First-principles data

Cu23HgAs7PoS32 (Cm) by r2SCANh => ρ 4.77 g/cm^3
Ba2N (R3m, No. 160) by r2SCAN+rVV10 => E_f -0.52 eV per atom
Mg11Zn4TiS16 (I4/mmm, No. 139) by r2SCAN meta-GGA => computed VBM–CBM gap 0.00 eV
TbNiP(0001) (P6_3/mmc, No. 194), NM calculation by r2SCAN meta-GGA => specific surface energy 1.91 J/m2
Ti2WSi6 (C222, No. 21) by r2SCAN meta-GGA => net magnetization 0.00 μB per atom
LaYI3Br3 (R3, No. 146) by HSE06 hybrid DFT => mean atomic volume 48.4 Å³ per atom
La4Cu2Te3(10-3) (C2/m, No. 12) by r2SCAN meta-GGA => specific surface energy 0.59 J/m2
Li24BeZn7P4 (P3m1, No. 156) by r2SCAN meta-GGA => B_0 42 GPa
In3W4N6 (P-6m2) by r2SCAN+rVV10 => B_0 207 GPa
Na2ZnSn2As4 (P-4m2, No. 115) by r2SCAN+rVV10, with faces that a learned potential relaxed and DFT didn't => nanoparticle formation energy ΔE_f at a size of 5 nm, using slab models relaxed only with a machine-learned interatomic potential -0.210 eV per atom
BaGe2O5 (Cmce, No. 64) by a search for hops corrected in HSE06 (with a learned potential, which alone relaxed some or all structures) => hydrogen interstitial migration energy along the most favorable pathway (HSE06) 0.72 eV
CaGe (P21/c), (100) surface by r2SCAN meta-GGA => valence band maximum below the vacuum level 2.76 eV
InAl3Sb4 (I-42m, No. 121), H interstitial by the study of a defect in HSE06 (with r2SCAN's lattice and size correction) => HSE06 donor ionization energy 0.85 eV, defect acceptor ionization energy E_A − E_V calculated with HSE06 0.74 eV, distance of the deepest charge transition level from the closer band edge, calculated with HSE06 0.74 eV, formation energy of interstitial H⁺ at the valence band maximum (HSE06, relative to H2 gas) 1.23 eV
ThNiCu2 (R-3m, No. 166) by r2SCAN meta-GGA => E_f -0.17 eV per atom
V6B12H (P-62m, No. 189), NM calculation by r2SCAN meta-GGA => ρ 5.10 g/cm^3, E_coh 6.13 eV per atom, total density of states (TDOS) at E_F 0.407 per eV per atom
β-InSe by HSE06 hybrid DFT => computed VBM–CBM gap 1.07 eV; vs measured: band gap 1.34 eV (as the energy of the lowest free exciton, at 17 K, by optical absorption, on a single crystal)
Li2CdSiSe4 (I-42m, No. 121) by r2SCAN meta-GGA => net magnetization 0.00 μB per atom
RbCuGaAlS4 (C2/c, No. 15), P incorporated on the S sublattice by r2SCAN, against HSE06's band edges => E_C − E_D 2.32 eV, acceptor ionization energy 1.39 eV, deepest defect level measured from the nearest band edge 1.39 eV, classical capture barrier 1.29 eV
CdInBr3 (Pnma, No. 62) by r2SCAN+rVV10 => ρ 5.27 g/cm^3, energy above the lowest-energy combination of other phases -1 meV/atom, E_coh 2.61 eV per atom
HfSn2O4 (P4_2/mbc, No. 135) by r2SCAN meta-GGA => ρ 6.62 g/cm^3, energy above the lowest-energy combination of other phases 79 meV/atom, E_coh 5.82 eV per atom
Na2TiAs2 (Ibam, No. 72) by DFT (PBEsol) => shear modulus 10 GPa, elastic modulus (E) 26 GPa
Cs2CrO4(111) (Pnma, No. 62), NM calculation by r2SCAN meta-GGA => specific surface energy 0.26 J/m2
Ge2NbOF7(010) (Pc, No. 7) by r2SCAN+rVV10 => valence band maximum below the vacuum level 7.91 eV
AgHgVO4 (Fdd2) by r2SCAN meta-GGA => B_0 63 GPa
HfSiSe (P4/nmm) by r2SCAN+rVV10 => B_0 110 GPa
Li2WMoAl4 (P4/mmm, No. 123) by r2SCAN meta-GGA => mean atomic volume 14.8 Å³ per atom
LiZn2BO4 (Pc, No. 7) by G₀W₀@r2SCAN (with r2SCAN's spin-orbit coupling added) => computed lowest direct G₀W₀ quasiparticle gap including SOC 5.63 eV, computed G0W0+SOC direct–fundamental gap difference 0.00 eV
Li15MnPO7 (P1, No. 1) by HSE06 hybrid DFT => computed VBM–CBM gap 2.89 eV
SrLa2Te4 (I-42d, No. 122) by HSE06 hybrid DFT => computed lowest direct bandgap 1.90 eV
MgGa2SiN4 (I-42m, No. 121) by HSE06 hybrid DFT => computed VBM–CBM gap 4.22 eV
Nb2Ru (P-3m1, No. 164) by r2SCAN meta-GGA => ρ 9.71 g/cm^3, E_coh 6.52 eV per atom, total density of states (TDOS) at E_F 0.656 per eV per atom
AgNb2Se4 (Cm, No. 8) by r2SCAN meta-GGA => computed VBM–CBM gap 0.00 eV